DFT results

Calculations on wurtzite cadmium(II) telluride (space group #186) with DFT-PBEsol yield a volume of 34.2 Å³ per atom. When CdTe (F-43m) is measured, the volume is 34.01 Å³/atom (diffraction).

Calculations on Cd2OS (space group #122) with r2SCANh yield a volume of 20.3 Å³ per atom.

Calculations on Sn2Pb2SeTe3 (space group #65) with PET-OMAD-S (machine-learned potential) yield a volume of 31.1 Å³ per atom.

Calculations on Sr5Nb4O15 (space group P-3m1) with DFT-HSE06 yield a volume of 13.3 Å³ per atom. In the lab, Sr5Nb4O15 (P-3c1) shows a volume of 13.30 Å³/atom (293 K, diffraction).